Computed values

compound  space group  case  functional  remark  result  experiment
B$_{4}$P$_{2}$AsSb  Amm2  -  mBJ  doubtful  electron effective mass 0.33 electron masses  -
Ni$_{2}$CuIn  P4/mmm  -  OFR2  -  formation energy -0.08 eV per atom  -
Ti2GaN  R3m  -  r2SCAN meta-GGA  -  phonon-limited resistivity at 300 K 23.4 μΩ cm  -
Pb$_{4}$SnSe$_{3}$Te$_{2}$  R3m  -  PET-OMat-S (machine-learned potential)  -  volume 31.7 Å³ per atom  -
InSb$_{3}$STe$_{2}$Se$_{3}$  Cm  -  PET-OMAD-S+D3(BJ) (machine-learned potential)  -  formation energy -0.28 eV per atom  -
LuScTa$_{2}$O$_{8}$  C2  -  MACE-MPA-0 (machine-learned potential)  -  volume 11.7 Å³ per atom  -
Sn$_{2}$PbSi  P$\bar{6}$m2  -  r2SCAN+SOC  -  density of states within about 0.2 eV of the Fermi level 0.157 states/eV per atom  -
ZrAuIn  F-43m  -0.75% biaxial strain in the (111) plane  HSE06 hybrid DFT  -  calculated smallest direct gap 0.853 eV  -
Cs$_{2}$CaTe$_{2}$  Ibam  -  revTPSS  doubtful: it includes the strain energy of another functional's geometry  formation energy -1.33 eV per atom  -
CaZn$_{2}$SeO$_{6}$  R$\bar{3}$  lattice parameters set to CaZn$_{2}$TeO$_{6}$ values  DD-r2SCANH  -  calculated smallest direct gap 4.827 eV  -
CaMgLaGa  F$\bar{4}$3m  -  LAK  -  volume 28.9 Å³ per atom  -
Sr$_{3}$Al$_{2}$As$_{4}$  C2/c  -  HSE06 hybrid DFT  -  calculated smallest direct gap 1.813 eV  -
Ta$_{2}$ZrN$_{3}$  Ima2  -  DFT (PBEsol)  -  bulk modulus 286 GPa  -
Al2CO  I-42d  -  SevenNet-0 (machine-learned potential)  -  volume 11.5 Å³ per atom  -
Cu2PtAl3  Cmmm  -  r2SCAN+SOC  -  density of states within about 0.2 eV of the Fermi level 0.252 states/eV per atom  -
K$_{4}$NiP$_{2}$S$_{8}$  P$\bar{1}$  -  DFT (PBEsol)  -  lowest optical phonon at the zone centre (negative if imaginary) 36.13 cm⁻¹  -
Mo3S2SeTe3  Cm  at 4 GPa  r2SCAN+D3(BJ)  -  longest distance from Mo to its first shell of neighbours 2.708 Å; change in volume -7.196 %  -
Mo$_{3}$In  Cmmm  lattice parameters set to Nb$_{3}$In values  optB86b-vdW  -  density of states within about 0.2 eV of the Fermi level 0.771 states/eV per atom; mean Fermi velocity 4.451 10⁵ m/s  -
TaVAu$_{6}$  Cmmm  -  SevenNet-0 (machine-learned potential)  -  bulk modulus 150 GPa  -
Sr2MnPbTe4  P2/m  on the lattice of Sr2CaPbTe4  optPBE-vdW  -  largest spin moment on one atom 4.367 μB  -
manganese(II) hexafluorotitanate  Fm$\bar{3}$m  uniaxial strain ∥ [111]: -1%  r2SCAN meta-GGA  -  largest spin moment on one atom 4.402 μB; energy relative to the unstrained cell 0.200 meV/atom; uniaxial stress, positive in tension -0.408 GPa  -
silver aluminium sulfide  R$\bar{3}$m  +2% (0001) biaxial strain, out-of-plane dimension fixed  rev-vdW-DF2  -  calculated smallest direct gap 2.195 eV  unstrained AgAlS2 (I-42d): band gap = 3.13 eV (single crystal, room-temperature gap)
Ba$_{6}$Sn$_{2}$PbGe$_{3}$  C2  -  HSE06 hybrid DFT  -  density of states within about 0.4 eV of the Fermi level 0.301 states/eV per atom; energy of mixing from Ba2SnGe and Ba2PbGe in the Amm2 structure 0.035 meV/atom  -
ordered Mg$_{0.2}$Cd$_{0.8}$Te  Imm2  -  DFT (PBEsol)  doubtful  mean electronic relative permittivity 8.042; long-wavelength refractive index (mean over directions) 2.836  -
Ca$_{2}$CdNSb  P4/mmm  lattice parameters set to Ca$_{2}$ZnNSb values  HSE06 hybrid DFT  without LO-TO splitting  highest zone-center phonon 792 cm⁻¹  -
Li$_{2}$NbSbO$_{6}$  R$\bar{3}$  lattice parameters set to Li$_{2}$NbBiO$_{6}$ values  r2SCAN meta-GGA  -  calculated band gap 2.99 eV  -
ZrNiCuSi$_{2}$  I$\bar{4}$m2  +2.4% strain along [100], no Poisson relaxation  r2SCAN meta-GGA  -  lowest optical phonon at the zone centre (negative if imaginary) 149.7 cm⁻¹  -
Mo2RhIr  Pmmm  -  GAM  -  formation energy -0.18 eV per atom  -
HfTa$_{3}$N$_{4}$  Pmmm  -  DFT-LDA  -  volume 10.5 Å³ per atom  -
CuV2O6  P-1  -  PBEsol+SOC  -  largest spin moment on one atom 0.562 μB; largest orbital moment on one atom, in size 0.060 μB  ordered moment = 0.72 μB (triclinic, for Cu, 0 K, powder neutron diffraction with NMR extrapolation)
CuSi  Immm  -  AM05  -  formation energy 0.02 eV per atom  -
HfTaB$_{4}$  Immm  -  DFT (PBEsol)  -  formation energy -0.91 eV per atom  -